crystal, space group, system, theory, remark, result, measured
paramelaconite (Cu₄O₃), -, -4.5% biaxial strain in the (001) plane, PBE, -, lattice constant a 5.675 Å; lattice constant c 10.32 Å; density 6.040 g/cm³; mean distance to the nearest neighbour 1.879 Å; shortest distance from Cu to its first shell of neighbours 1.850 Å; longest distance from Cu to its first shell of neighbours 1.988 Å, "unstrained Cu4O3 (paramelaconite, tetragonal, I41/amd): a = 5.84, c = 9.93 Å, density 6.04 g/cm³"
Fe₂Mn₂Ni, I4mm, -, PET-OMat-S (machine-learned potential), not the ground state, lowest optical phonon at the zone centre (negative if imaginary) 148.6 cm⁻¹, -
W2TiReS8, P3m1, -, PBE+D3(BJ), -, lattice constant a 3.197 Å; lattice constant c 23.70 Å; density 6.795 g/cm³; mean distance to the nearest neighbour 2.403 Å; shortest distance from Ti to its first shell of neighbours 2.389 Å; longest distance from Ti to its first shell of neighbours 2.408 Å, -
SnGeS₂, R3̄m, -, MACE-MPA-0 (machine-learned potential), -, bulk modulus 65 GPa, -
ZrTi₇N₄, Cm, -, PW91, -, energy of formation -1.47 eV/atom, -
HfZrC₂, P4/mmm, -, PBE, -, elastic constant C33 480.0 GPa; elastic constant C44 161.4 GPa; Poisson's ratio (Hill average) 0.201; longitudinal speed of sound in a polycrystal 6.927 km/s; transverse speed of sound in a polycrystal 4.238 km/s; elastic Debye temperature 595.4 K, -
CoNi₄Cu₅, P6̄m2, -, PBE, doubtful: it includes the strain energy of another functional's geometry, energy of formation 0.10 eV/atom, -
PbFCl-type ZrOS, -, +3% uniaxial strain along [110], PBEsol, -, lattice constant a 3.612 Å; lattice constant c 6.274 Å; density 5.654 g/cm³; mean distance to the nearest neighbour 2.357 Å; shortest distance from S to its first shell of neighbours 2.700 Å; longest distance from S to its first shell of neighbours 3.046 Å, unstrained ZrOS (phase not stated): density 4.87 g/cm³
TaMo, Pm3̄m, +5.4% shear strain between [001] and [110], PBEsol, -, lowest optical phonon at the zone centre (negative if imaginary) 223.4 cm⁻¹, -
NaBiF₆, Fm3̄m, -, LDA, -, volume 18.3 Å³/atom, NaBiF6 (R-3): volume 16.36 Å³/atom (diffraction)
Sb₈Se₃Te, P3m1, -1.2% biaxial strain in the (0001) plane, SCAN, -, theoretical band gap 0.00 eV, -
AgIn, C2/m, -3.6% biaxial strain in the (001) plane, PBEsol, without LO-TO splitting, top optical phonon 163 cm-1, -
KFeCr₂O₈, C2/m, "+2% biaxial strain in the (001) plane, other dimensions held", PBE, -, net moment 0.42 μB/atom, -
cubic perovskite BaTiO₃, -, +1.2% biaxial strain in the (001) plane, RPBE, -, theoretical band gap 1.63 eV, "unstrained BaTiO3 (Pm-3m): band gap 3.41 eV (thermal gap from high-temperature equilibrium conductivity (above 600 C), conductivity minimum vs PO2)"
C14 ZrCr₂, -, -, PET-OMat-S (machine-learned potential), -, volume 15.1 Å³/atom, volume 15.54 Å³/atom (diffraction)
PdCu₃InBi, P6̄m2, at 8 GPa, SCAN, doubtful, density of states within about 0.2 eV of the Fermi level 0.326 states/eV per atom, -
LaYSb₂, P4/mmm, -, LDA, -, elastic constant C33 165.6 GPa; elastic constant C44 22.40 GPa; Poisson's ratio (Hill average) 0.261; longitudinal speed of sound in a polycrystal 4.222 km/s; transverse speed of sound in a polycrystal 2.401 km/s; elastic Debye temperature 254.3 K, -
HfIr₃Rh₃As₄, Amm2, -, MACE-MPA-0 (machine-learned potential), -, lowest optical phonon at the zone centre (negative if imaginary) 26.01 cm⁻¹, -
LuAgNF, R3m, -, PBE+D3(BJ), -, energy of formation -1.55 eV/atom, -
ZrSn3S8, R-3m, -, PBE, -, hole mass (harmonic mean over directions) 1.026 m_e; shear modulus (Hill average) 22.56 GPa; Young's modulus (Hill average) 56.09 GPa; elastic constant C11 71.40 GPa; elastic constant C12 21.00 GPa, -
CuSbTeSe, R3m, -, RPBE, doubtful: the gap is so narrow that the bands may be inverted, hole mass (harmonic mean over directions) 0.178 m_e, -
CdGe₂CuO₄, Pmm2, at 6 GPa, PBE+rVV10L, -, density of states within about 0.2 eV of the Fermi level 0.406 states/eV per atom, -
Ga4Al4N7As, Pm, "+1.6% uniaxial strain along [100], other dimensions held", PBE, -, mean distance to the nearest neighbour 1.969 Å; shortest distance from N to its first shell of neighbours 1.873 Å; longest distance from N to its first shell of neighbours 2.058 Å, -
Cd2GaTaBi4, Pmm2, -, r²SCAN, -, lowest optical phonon at the zone centre (negative if imaginary) 16.56 cm⁻¹, -
AlBAs2, I212121, -3% uniaxial strain along [001], r²SCAN, -, volume 17.7 Å³/atom, -
In₂AlAsSb₂, P3m1, at 2 GPa, PBEsol, -, theoretical band gap 0.00 eV, -
Pd₃Ge, Pm3̄m, -, WC, -, mean Fermi velocity 2.487 10⁵ m/s, -
L12-ordered Au₃Cu, -, +1% biaxial strain in the (001) plane, EAM (force field), -, volume 15.8 Å³/atom, unstrained Au3Cu (Pm-3m): volume 15.58 Å³/atom (diffraction)
CSi₂, Imma, -, PET-MAD-S 1.6 (machine-learned potential), -, bulk modulus 148 GPa, -
Ti₃Ir₃GeSi₂, P6̄2m, -, PBE, -, volume 15.0 Å³/atom, -
Mg₂Cd₄ZnS₇, R3̄m, "+2% biaxial strain in the (0001) plane, other dimensions held", PBE, -, "energy relative to the unstrained cell 7.998 meV/atom; mean in-plane stress, positive in tension 3.170 GPa", -
HgZnSe₂, P3m1, +0.8% biaxial strain in the (0001) plane, Stillinger-Weber (force field), -, volume 25.5 Å³/atom, -